We ran r2SCAN on the thorium rhodium germanide ThRhGe (#194) and found that its ΔE_f is -0.98 eV per atom.

We ran PBE on C1b MnAuSn and found that its net spin moment is 1.36 μB/atom. When it is measured, the saturation moment per atom is 1.267 μB (saturation magnetisation).

When marcasite-type CoTe2 is calculated with PBE, the ΔE_f is -0.17 eV per atom. Experiment gives it a formation enthalpy of -19.5 kcal/mol (measured at 603-723 K, corrected to 298 K with estimated heat capacity change, emf cell).

When NH4F (P63mc) is calculated with PBE, the cell volume per atom is 10.4 Å3/atom. When it is measured, the volume is 10.17 Å³/atom (diffraction).

When the Ta-Co compound TaCo3 (#139) is calculated with r2SCAN, the net spin moment is 0.74 μB/atom.

We ran DD-r2SCANH with spin-orbit coupling on the lead lanthanum selenide PbLa2Se4 (#122) and found that its calculated E_g is 2.35 eV. Measurements on PbLa2Se4 (I-43d) find a band gap of 1.26 eV (p-type).

We ran r2SCAN on the lithium rhodium silicide LiRh6Si4 (#187) and found that its net spin moment is 0.00 μB/atom.

We ran r2SCAN on UBN (#63) (remark: metallic, and in good metals electrons carry most of the heat) and found that its Debye sound velocity is 3.79 km/s, its maximum sound velocity over all directions is 6.13 km/s, its slowest speed of sound in any crystal direction is 3.01 km/s, its acoustic impedance Z (polycrystal) is 68.5 MRayl and its Cahill minimum thermal conductivity κ_min at 300 K is 1.15 W/m·K.

We ran PBE on Li3Sn (R-3m) and found that its cell volume per atom is 18.0 Å3/atom.

We ran PBE on KCoO2 (P4/nmm) and found that its site magnetic moment (max.) is 2.39 Bohr magnetons, its magnetization is 0.00 T and its FM stabilisation energy against the most favourable competing order is -254 meV per magnetic atom.

We ran r2SCAN on Cu3Ni2O5 (P1) and found that its net spin moment is 0.00 μB/atom.

We ran HSE06 on Na3Li4Ca4Bi5 (I-4) and found that its calculated E_g^dir is 1.54 eV.

When Ba3Mn2Sb2F4 (#139) is calculated with PBE, the cell volume per atom is 23.3 Å3/atom.

When Sr4CaPtCd2 (Fmmm) is calculated with r2SCAN, the ΔE_f is -0.45 eV per atom.

We ran rev-vdW-DF2 on the beryllium telluride BeTe2 (#113) and found that its volumetric mass density is 5.25 g/cm³ and its ΔE vs. competing phases is 86 meV per atom.

When Ca2PN3 (#36) is calculated with PBE, the ΔE_f is -1.02 eV per atom.

When the rubidium gallium sulfide RbGaS3 (#14) is calculated with HSE06, the calculated E_g is 3.51 eV.

We ran r2SCAN on Si3As4 (#215) and found that its cell volume per atom is 21.6 Å3/atom.

When MnGeO4 (I41md) is calculated with r2SCAN, the maximum altermagnetic splitting ΔE_max is 0.38 eV, the mean altermagnetic band splitting is 0.079 eV and the stabilization energy of the best altermagnetic state over the best non-altermagnetic state is 0.0 meV per magnetic atom.

When CsYCd3Te5 (R3m) is calculated with r2SCAN, the volumetric mass density is 5.34 g/cm³ and the cohesive energy (E_coh) is 2.93 eV per atom.

We ran HSE06 on ordered Rb0.5Na0.5BF4 (#155) and found that its calculated E_g^dir is 9.98 eV, its volumetric mass density is 2.61 g/cm³ and its ΔE vs. competing phases is 5 meV per atom.

We ran r2SCAN on the iron cobalt germanide Fe3Co3Ge2 (#115) and found that its ΔE_f is -0.16 eV per atom.

When the Zr-Tl compound Zr3Tl (#223) is calculated with r2SCAN, the volumetric mass density is 8.81 g/cm³, the ΔE vs. competing phases is -41 meV per atom, the cohesive energy (E_coh) is 4.96 eV per atom and the total DOS at the Fermi energy is 0.92 per eV per atom.

We ran r2SCAN on CoMnO3(OH) (#6) and found that its cell volume per atom is 7.9 Å3/atom.